Within PET-MAD-S 1.6+D3(BJ) (machine-learned potential), Al4 As4 Ga1 In1 P2 (space group Cm) ((100) in-plane biaxial strain of +1%) is found to have a cell volume per atom of 22.9 Å^3/atom.

In experiments on unstrained B1 Mn2 (I4/mcm), the volume is 9.29 Å³/atom (diffraction). Within HSE06, B1 Mn2 (space group I4/mcm) ((100) in-plane biaxial strain of -1%) is found to have a cell volume per atom of 8.3 Å^3/atom.

Within LDA, Lu1 Sc1 Te1 (space group P4/nmm) is found to have a cell volume per atom of 22.4 Å^3/atom.

TaNiSi (space group F-43m) (-1% biaxial strain in the (001) plane) was studied in LDA, where its cell volume per atom equals 14.2 Å^3/atom.

Within WC, zinc-blende Sn0.5Ge0.5 (pressurized to 0.5 GPa) is found to have a cell volume per atom of 28.3 Å^3/atom.

Al2 Ge1 Zr1 (space group I4/mmm) was studied in LDA, where its cell volume per atom equals 16.6 Å^3/atom.

Within r²SCAN, hR24-WB3 is found to have a cell volume per atom of 9.1 Å^3/atom.

Nb5Mo (space group Cmmm) (-3.6% uniaxial strain along [010]) was studied in MACE-MPA-0 (machine-learned potential), where its cell volume per atom equals 17.7 Å^3/atom.

TiNbCSi (space group Pmm2) was studied in vdW-DF2, where its cell volume per atom equals 14.9 Å^3/atom.

Within BLYP, Au1 La1 O2 (space group R-3m) is found to have a cell volume per atom of 20.8 Å^3/atom.

ordered Mg0.5Hg0.5Se0.75Te0.25 (space group P3m1) ((0001) in-plane biaxial strain of -1%) was studied in HSEsol, where its cell volume per atom equals 28.4 Å^3/atom.

RbO2Cl (space group C2/c) was studied in MACE-MPA-0 (machine-learned potential) (remark: doubtful: it relaxed to a cell whose proportions differ from the given one's by over 8%), where its cell volume per atom equals 26.5 Å^3/atom.

Within PBEsol, N2 Ni1 Pb2 (space group Fmmm) (remark: doubtful: it relaxed to a cell whose proportions differ from the given one's by over 8%) is found to have a cell volume per atom of 16.8 Å^3/atom.

Within BEEF-vdW, ordered Sr0.5Ca0.5Ir2Ge2 (space group Cmmm) is found to have a cell volume per atom of 19.1 Å^3/atom.

Within PBEsol, Cd3HgSTe3 (space group Pm) (at 6 GPa) is found to have a cell volume per atom of 28.5 Å^3/atom.

Ni8N (space group Fm-3m) was studied in HSE06 (remark: doubtful), where its cell volume per atom equals 10.7 Å^3/atom.